- C₂₂H₄F₈O₂ (P1̄): r2SCAN+D3(BJ) mean atomic volume 10 Å³ per atom; vs measured: volume 11.08 Å³/atom (296 K, diffraction)
- intermetallic W₂CrMn₃ (R3̄m): TM net magnetic moment μ 0.2 Bohr magnetons per atom
- CaH2S2 (P-3m1): r2SCAN+rVV10 calculated energy band gap 3.7 eV
- intermetallic Ni₅In₃ (Cmmm), -1.6% (010) biaxial strain: SevenNet-l3i5 (machine-learned potential) strain energy Es 3.583 meV atom⁻¹, ⟨σ∥⟩ (tension positive) -2.567 GPa
- strontium palladium oxide (SrPdO₃) (P6₃/mmc): r2SCAN electron effective mass m* 0.99 m_e
- CsKI2O6 (Pm), +1.5% biaxial strain in the (001) plane: MACE-MPA-0+D3(BJ) (machine-learned potential) strain energy Es 1.550 meV atom⁻¹, ⟨σ∥⟩ (tension positive) 0.825 GPa
- LaYAl2 (P4/mmm): PET-OMat-S (machine-learned potential) min. optical phonon freq. at Γ (imag. as negative) 92.65 1/cm
- TiNi2Al5 (Cm): PBEsol calculated energy band gap 0.0 eV
- TaRu (P4/mmm), -0.75% uniaxial strain along [001]: PBEsol+DMFT largest lasting magnetic moment of any d shell in the paramagnetic regime 0.120 μ_B, maximum equal-time d-shell moment 1.502 μ_B, mass enhancement factor 1.081
- ZnSc4As4S (R3m), -1% uniaxial strain along [11-20]: HSE06 calculated direct band gap 1.936 eV
- Pd₃SeS₅ (R3), cell parameters taken from Pt₃SeS₅: rev-vdW-DF2 near-Fermi-level density of states (DOS, window half-width ≈ 0.2 eV) 0.330 states/eV per atom
- YBiO4 (I41/amd), -0.8% biaxial strain in the (001) plane: r2SCAN strain along the (001) plane normal 0.518 %